compound; symmetry; system; functional; remark; volume [Å³ per atom]; lab value
AsGaInSb; Cm; -; GGA-PBEsol; -; 28.4; -
Mg4LaAl3; P4/mmm; -2% biaxial strain in the (100) plane; PET-MAD-S 1.6 (machine-learned potential); -; 23.3; -
inverse perovskite InNTi3; -; uniaxially strained by -1.6% along [001]; GGA-PBEsol; -; 14.3; -
CFN; I4mm; at 4 GPa; optB86b-vdW; -; 12.8; -
ZnY2Pd3; P4/mmm; -1% biaxial strain in the (001) plane; SG4; -; 18.3; -
V3Te2Se2; C2/m; no spin; TM; -; 19.0; -
AuBiLaSb; Pmm2; uniaxially strained by -3% along [001]; r²SCAN; -; 27.1; -
Al3Hf3NiPt2; P-62m; uniaxially strained by +0.8% along [0001]; MS-PBEl; -; 16.7; -
C4H6N2S3; P21/c; -; rVV10; -; 12.1; volume = 12.83 Å³/atom (295 K, diffraction)
Fe3Mn; P2/m; -; BEEF-vdW; -; 11.4; -
Ta4AlSn; I422; -; LDA; -; 17.5; -
C2Sc3; R-3m; at 5 GPa; PET-MAD-S 1.6 (machine-learned potential); -; 15.2; -
CoFe3; Immm; -; r²SCAN; -; 11.5; -
Ba2LuWO6; P4/mmm; -; GGA-PBEsol; -; 14.3; -
Na3Ca3Sb2Bi; P-62m; -; SCAN+rVV10; -; 29.0; -
C13H10N4Te5; C2; biaxial ε∥ = +1.5%, (010) plane; PET-OMAD-S+D3(BJ) (machine-learned potential); doubtful: it relaxed to a cell whose proportions differ from the given one's by over 8%; 13.9; -
HfZr6N7; R-3m; at 9 GPa; PET-OMat-S (machine-learned potential); -; 11.7; -
AlV2; I4/mcm; -; SOGGA; -; 14.0; -
Ga4AlP5; I-4m2; at 6 GPa; r²SCAN; -; 19.1; -
Ti4RuPd; P4/mmm; -; r²SCAN; -; 15.5; -
V6SnPb; Pm-3; -; LDA; -; 14.6; -
Fe2InY2; Cmmm; biaxial ε∥ = -1.6%, (010) plane; r²SCAN; -; 20.4; -
Ca2Ni2O5; P4/mmm; +3.6% biaxial strain in the (110) plane; HSEsol; -; 11.2; -
wolframite-type GaO4Ta; -; biaxial ε∥ = +2%, (010) plane; GGA-PBEsol; -; 10.8; -